First-principles data

crystal, space group, experimental value, functional, V/N [A^3/atom]
GdGaO2, Pmc21, -, r2SCAN meta-GGA, 15.1
NaFeO2 (sodium ferrite), "R32, no. 155", NaFeO2 (Pna21): volume = 13.60 Å³/atom (diffraction), r2SCAN meta-GGA, 16.2